First-principles data

crystal  symmetry  functional  remark  result  observed
Hf3Pd5  P4/mmm  r2SCAN  -  reflectance at 450 nm 36 %; reflectance at 550 nm 35 %; reflectance at 633 nm 37 %; reflectance at 650 nm 37 %  -
CaAu₁₂In₆  R3̄, #148  r2SCAN  -  3d-projected local density of states at the Fermi level per eV per calcium atom 0.23; 5d-projected local density of states at the Fermi level per eV per gold atom 0.072; 5s-projected local density of states at the Fermi level per eV per indium atom 0.13; 5p-projected local density of states at the Fermi level per eV per indium atom 0.35  -
UCr₂Al₂₀  Fd3̄m, #227  r2SCAN  -  saturation magnetic polarisation Js 0.18 T; Fermi-level spin polarization 18 %  -
Ba₂LaZrO₆  C2/m, #12  r2SCAN  -  resistivity–mean free path product along the worst axis 33.1 ×10⁻¹⁶ Ω m²; current spin polarization -100 %  -
SnS2  Ibam  r2SCAN + SOC  -  spin splitting of the valence band 0.00 meV; valence-band spin-splitting strength αv 0.00 eV Å; energy separation of the spin-split conduction bands 0.00 meV; conduction-band spin-splitting coefficient α 0.00 eV Å  -
Ca₂CdSb₂  Pnma, #62  r2SCAN+rVV10  -  incompressibility K 34.1 GPa  -
V₈Ga₂C₃N₃  P3̄m1, #164  r2SCAN  -  magnetic moment 0.00 μB per atom  -
La2Ag5Al5  Pmmm  r2SCAN  -  modulus of rigidity (G) 51.3 GPa; E-modulus 130 GPa; transverse contraction ratio 0.26; ρ_calc 6.59 g/cm^3; incompressibility K 91.2 GPa; AU 0.05  -
C13H19ClO4  P21  r2SCAN+rVV10  -  mean atomic volume 8.7 Å^3/atom  -
CaAg₅Al₂  Immm, #71  r2SCAN  -  elastic constant C11 73.8 GPa; elastic constant C12 64.0 GPa; elastic constant C13 58.9 GPa; elastic constant C22 129 GPa; elastic constant C23 61.6 GPa; elastic constant C33 103 GPa  -
Na2HoWO4(PO4)  Ibca  r2SCAN shifted to the HSE06 gap  4f levels left out  lowest photon energy with direct absorption coefficient α_dir ≥ 1 μm⁻¹ 6.51 eV; calculated absorption threshold measured from the band-gap energy 0.04 eV; lowest photon energy with direct absorption coefficient α_dir ≥ 10 μm⁻¹ 6.76 eV; absorption coefficient at 589 nm from direct transitions 0.00 per μm; ideal solar cell efficiency for a 0.5 μm thick absorber with direct absorption only 0.0 %  -
Nd₂Mn₃Cu₉As₇  P6̄, #174  r2SCAN  -  mean atomic volume 16.0 Å^3/atom  volume 16.05 Å³/atom (173 K, diffraction)